First-principles data

Q: What does PET-MAD-S 1.6 (machine-learned potential) give for SnSi5C2Ge4 in Cm, No. 8 (remark: without LO-TO splitting)?
A: The ω_max(Γ) is 709 cm⁻¹.

Task: estimate the PBE+D3(BJ) result for HfZrS3Se in P3m1, No. 156 (+3.6% (0001) biaxial strain) (remark: without LO-TO splitting).
Answer: ω_max(Γ) 307 cm⁻¹

Q: What does rigid-ion Morse (force field) give for ZrGeO4 in Cmmm, No. 65 (remark: without LO-TO splitting)?
A: The ω_max(Γ) is 956 cm⁻¹.
In experiments on ZrGeO4 (I41/a), the highest zone-centre phonon is 802 cm⁻¹ (powder, Raman spectroscopy).

Task: estimate the MACE-MPA-0 (machine-learned potential) result for MnFe2Co2Ni7 intermetallic in P-4m2, No. 115 (remark: without LO-TO splitting).
Answer: ω_max(Γ) 261 cm⁻¹

Q: What does LDA give for In2GaSb3 (indium gallium antimonide) in P3m1, No. 156 (remark: without LO-TO splitting)?
A: The ω_max(Γ) is 210 cm⁻¹.

Q: What does PBE+D3(BJ) give for CsCl-type CsBr (remark: without LO-TO splitting)?
A: The ω_max(Γ) is 68 cm⁻¹.
Experimentally, it has a highest zone-centre phonon of 76.39 cm⁻¹ (measured phonon dispersion).

Task: estimate the PET-OMat-S (machine-learned potential) result for PdAgAuIn in P3m1 (remark: without LO-TO splitting).
Answer: ω_max(Γ) 186 cm⁻¹

Task: estimate the PBE result for Sn3SiC4 in P-43m, No. 215 ((001) in-plane biaxial strain of +2.4%, no out-of-plane cell relaxation) (remark: without LO-TO splitting).
Answer: ω_max(Γ) 625 cm⁻¹

Task: estimate the PBEsol result for a 2D sheet of MoReS4 (molybdenum rhenium sulfide) (εxx = +1%, other strain components zero, x ∥ shortest lattice vector) (remark: without LO-TO splitting).
Answer: ω_max(Γ) 412 cm⁻¹

Q: What does EAM (force field) give for CuAl5 intermetallic in P-3m1, No. 164 (under uniaxial strain of -4.5% in the [0001] direction) (remark: without LO-TO splitting)?
A: The ω_max(Γ) is 312 cm⁻¹.

Q: What does PBEsol give for CsCl-type TlI in Pm-3m (remark: without LO-TO splitting)?
A: The ω_max(Γ) is 35 cm⁻¹.
When it is measured, the zone-centre TO phonon is 53 cm⁻¹ (CsCl type, infrared absorption).

Q: What does PBEsol give for Pb3Si5 (lead silicide) in Amm2, No. 38 (remark: without LO-TO splitting)?
A: The ω_max(Γ) is 450 cm⁻¹.

Task: estimate the PET-MAD-S 1.6 (machine-learned potential) result for TiSi (titanium silicide) in Cmmm, No. 65 (under uniaxial strain of -0.8% in the [001] direction) (remark: without LO-TO splitting).
Answer: ω_max(Γ) 370 cm⁻¹

Q: What does rigid-ion Morse (force field) give for TiGeO4 in F-43m, No. 216 (external pressure of 4.5 GPa) (remark: without LO-TO splitting)?
A: The ω_max(Γ) is 1110 cm⁻¹.

Task: estimate the PET-OMat-S (machine-learned potential) result for Pt2GeSi in Pm, No. 6 (remark: without LO-TO splitting).
Answer: ω_max(Γ) 382 cm⁻¹

Task: estimate the PBE result for FeSi2 in P4/mmm (+1.5% uniaxial strain along [100]) (remark: doubtful: differences from other cells or methods may come from unequal k-meshes, smearings or other settings; without LO-TO splitting).
Answer: ω_max(Γ) 540 cm⁻¹